Calculated properties

| Formula | Space group | System | Theory | Volume [Å³ per atom] | experiment |
|---|---|---|---|---|---|
| triclinic Pd2 S12 Sn1 | #1 | - | r²SCAN+rVV10 | 23.5 | - |
| rhombohedral Cr8 Cs1 F48 Mg1 Sc7 | #160 | - | r²SCAN+U | 14.9 | - |
| cubic Ga1 Ge1 | #216 | NM calculation | r²SCAN+rVV10 | 23.0 | - |
| triclinic Cu1 H9 In4 O12 | #1 | - | r²SCAN+rVV10 | 9.4 | - |
| MnAu2 | Cmcm | - | r²SCAN+rVV10 | 16.5 | - |
| triclinic F2 Se1 Zr1 | #2 | - | r²SCAN+rVV10 | 16.9 | - |
| monoclinic C1 N3 Ta1 | #10 | - | r²SCAN+rVV10 | 13.9 | - |
| cubic Al1 Co7 | #229 | - | r²SCAN | 11.2 | - |
| orthorhombic Al1 B24 Ga5 Mo12 Ta6 | #47 | - | r²SCAN | 10.3 | - |
| Mg2InSbN4 | Pmn21 | - | r²SCANh | 13.8 | - |
| monoclinic O7 V2 W1 | #14 | - | r²SCAN+U+rVV10 | 10.7 | - |
| NiAlGe2 | P4/nmm | no spin | r²SCAN | 16.0 | - |
| monoclinic Al1 Bi1 O3 | #8 | - | r²SCAN+rVV10 | 11.7 | - |
| rhombohedral Cu2 Ge1 O5 | #166 | - | r²SCAN | 11.6 | - |
| monoclinic Li2 N5 Ti2 V1 | #14 | - | r²SCAN | 10.8 | - |
| orthorhombic silica | #72 | - | r²SCAN | 12.9 | SiO2 (P3221): volume = 12.57 Å³/atom (diffraction) |